LaHg3Al in I4mm, on the lattice of LaZn3Al; r2SCAN+SOC; calculated band gap 0.00 eV
Ba1 La2 O6 Sn1 in R3, No. 146, -1.5% axial strain in the [0001] direction; AM05; calculated band gap 3.29 eV
Li2SnN2 in P-3m1; QSGW; calculated band gap 3.77 eV
rutile GeO₂ in P4₂/mnm, No. 136; DFT (LDA); calculated band gap 1.78 eV [measured: band gap = 4.6 eV (rutile, single crystal, spectroscopic ellipsometry)]
Cs3SeO4H in P-43m; DFT (LDA); calculated band gap 1.17 eV
Hg1 In2 Se2 Te2 in P2, No. 3; optB88-vdW; calculated band gap 0.36 eV
I6 Po1 Rb2 in I4/m, No. 87; r2SCAN0+SOC; calculated band gap 2.40 eV
Al1 Mg1 Pt1 Rh1 in F4̄3m, No. 216; DFT-HSE06; calculated band gap 0.00 eV
Au2 Cr1 O2 in P3̄m1, No. 164, (0001)-plane biaxial strain: +1%; DFT-PBEsol; calculated band gap 0.00 eV
As1 B5 Bi2 P2 in C2, No. 5, pressure: 20 GPa; GW (G0W0 from r2SCAN); calculated band gap 1.47 eV
MgZnPb2As4 in I-4, on the lattice of MgZnSn2As4; r2SCAN+SOC; calculated band gap 0.00 eV
CaMgTe2 in R-3m, -1.2% biaxial strain in the (0001) plane; TASK; calculated band gap 2.96 eV
Ag1 Cd2 In1 S4 in I4̄2m, No. 121, constrained to the AgZn₂InS₄ lattice; HSE12s; calculated band gap 2.15 eV
Ca2PdO4 in Cmmm; SCAN+rVV10; calculated band gap 1.48 eV
Al1 As3 N1 Sb3 in Cm, No. 8; optB88-vdW; calculated band gap 0.00 eV
Cs1 Nb1 O3 in P4mm, No. 99; CAM-B3LYP; calculated band gap 6.19 eV